First-principles data

monoclinic Pb3ZnSSe3 (space group No. 8), lattice fixed to that of Pb3CdSSe3 by r2SCAN => calculated E_g^dir 0.924 eV
rhombohedral PdGeF6 (space group No. 166) by HSE06 => formation energy from the elements -1.48 eV/atom
orthorhombic Zr3Fe2Cu (space group No. 65) by BEEF-vdW => calculated energy gap 0.00 eV
tetragonal Cu5FCl4 (space group No. 139) by SevenNet-l3i5+D3(BJ) (machine-learned potential) => formation energy from the elements -0.34 eV/atom
Ta8Te3 (space group R-3m) by r²SCAN+rVV10 => formation energy from the elements 0.34 eV/atom
tetragonal LaPd2Al2 (space group No. 129) by r2SCAN => cell volume per atom 19.7 Å³/atom
rhombohedral Ta5C3P2 (space group No. 166), -3% uniaxial deformation along [0001] by r2SCAN => cell volume per atom 12.8 Å³/atom
cubic Sr2FeWO6 (strontium iron tungstate) (space group No. 225), alternating spin-up and spin-down (111) planes by BEEF-vdW => cell volume per atom 13.0 Å³/atom [lab value: Sr2FeWO6 (P21/c): volume 12.57 Å³/atom (diffraction)]
cubic Hf4BO3 (space group No. 221) by SevenNet-0 (machine-learned potential) => cell volume per atom 12.6 Å³/atom
orthorhombic LaScAl2O6 (space group No. 44), +1.6% (001) biaxial strain by PBEsol => average electron effective mass 1.58 m₀
α-PbO2-type germanium dioxide (space group No. 60), -1% (010) biaxial strain by MS-B86bl => strain energy per atom 3.836 meV per atom, ⟨σ_∥⟩ (tension positive) -4.766 GPa
rhombohedral Cd3MnTe4 (space group No. 160), spin-polarized, FM by LDA (remark: doubtful: it includes the strain energy of another functional's geometry) => formation energy from the elements -0.08 eV/atom
FeSi (space group Pm-3m), -0.5% uniaxial strain along [001] by r2SCAN (remark: doubtful) => mean carrier speed at the Fermi energy 1.514 10⁵ m/s
cubic Pb3Bi4 (space group No. 215), under 2 GPa pressure by r2SCAN => a 6.398 Å, ρ 9.242 g/cm^3, average distance from each atom to its closest neighbor 2.988 Å, ⟨d⟩ from the Pb site to its 4 NNs 2.988 Å
rhombohedral Mg2AlVO6 (space group No. 146) by PBEsol => elastic-constant Debye temperature T_D 752.2 K
zinc-blende lead telluride (space group No. 216) by r²SCAN+D3(BJ) => hole effective mass m_h* harmonically averaged over directions 0.439 m₀ [lab value: PbTe (rock salt, Fm-3m): hole mass 0.2 m_e]